Computed values

Calculations on F₈Pb₃Sr (space group I4/mmm, #139) with PBE0 yield a calculated direct band gap of 6.96 eV, a crystallographic density D_x of 6.92 g/cm^3 and a formation energy with respect to competing phases of 0 meV atom⁻¹. Calculations on CsSrBi (space group F-43m) with hybrid DFT (HSE06) yield a calculated direct band gap of 1.49 eV. With DFT (r2SCAN), we obtain for F₆PbZn (space group R-3, #148) a calculated direct band gap of 2.55 eV. Calculations on F₂I₂Pb₂Xe (space group I4/mmm, #139) with hybrid DFT (HSE06) yield a calculated direct band gap of 3.29 eV. With r2SCAN+rVV10, we obtain for BaFeNS (space group Cmcm) a calculated direct band gap of 1.21 eV. Calculations on BeHF (space group I-4m2) with hybrid DFT (HSE06) yield a calculated direct band gap of 7.96 eV. Calculations on Cs₂F₆Po (space group C2/m, #12) with hybrid DFT (HSE06) yield a calculated direct band gap of 6.56 eV, a crystallographic density D_x of 4.72 g/cm^3 and a formation energy with respect to competing phases of -26 meV atom⁻¹. With hybrid DFT (HSE06), we obtain for pyrochlore Lu₂O₇V₂ a calculated direct band gap of 2.41 eV and a crystallographic density D_x of 7.74 g/cm^3. Calculations on Na2AgSb (space group Cmcm) with hybrid DFT (HSE06) yield a calculated direct band gap of 1.15 eV. With DFT (r2SCAN), we obtain for ZnGeN2 (space group I-42d) a calculated direct band gap of 2.04 eV. Experimentally, ZnGeN2 (Pna21) has a band gap of 3.2 eV. With r2SCAN+D4, we obtain for BF₂H (space group P4₁2₁2, #92) a calculated direct band gap of 8.12 eV. Calculations on Ca2MnWO6 (space group P21/c) with hybrid DFT (HSE06) yield a calculated direct band gap of 3.15 eV, a crystallographic density D_x of 5.73 g/cm^3 and a formation energy with respect to competing phases of 2 meV atom⁻¹. With hybrid DFT (HSE06), we obtain for tetragonal NaTaO3 (space group P4/mbm) a calculated direct band gap of 4.20 eV. As measured, NaTaO3 (perovskite, Pnma) has a band gap of 4.0 eV (approximate). Calculations on perovskite calcium hafnium oxide with hybrid DFT (HSE06) yield a calculated direct band gap of 6.15 eV. Calculations on AuCs₂Sn (space group P-4, #81) (without spin polarization) with DFT (r2SCAN) yield a calculated direct band gap of 0.92 eV. With HSEsol, we obtain for cubic caesium tin chloride a calculated direct band gap of 1.06 eV, a crystallographic density D_x of 3.54 g/cm^3 and a formation energy with respect to competing phases of 21 meV atom⁻¹. In the lab, it shows a band gap of 2.83 eV (cubic perovskite, powder, 300 K, UV-visible diffuse reflectance). In the lab, CsSnCl3 (monoclinic, P21/c) shows a density of 3.45 g/cm³ (single crystal, directly measured density).